Task: estimate the r2SCAN result for MgCdTe2 in I-42d.
Answer: volume per atom 34.5 Å³ per atom

Task: estimate the r2SCAN result for La2SbSe in C2/m.
Answer: volume per atom 32.0 Å³ per atom

Experimentally, K2PdCl4 (P4/mmm) has a volume of 28.77 Å³/atom (diffraction).
Q: What does PBEsol give for K2PdCl4 in P4/mmm?
A: The volume per atom is 28.5 Å³ per atom.

Task: estimate the MACE-MPA-0 (machine-learned potential) result for Sn₃In in I4/mmm.
Answer: volume per atom 27.5 Å³ per atom

Q: What does PBEsol give for AgAcOTe in P4/nmm?
A: The volume per atom is 22.7 Å³ per atom.

Task: estimate the r2SCAN result for SnNiPtSc in F4̄3m.
Answer: volume per atom 16.5 Å³ per atom

Q: What does r²SCAN+rVV10 give for PtNiBa₄ in P2/m?
A: The volume per atom is 43.1 Å³ per atom.

Q: What does PBEsol give for Al₃GaP₃Sb in Cm (-3% uniaxial deformation along [010])?
A: The volume per atom is 22.0 Å³ per atom.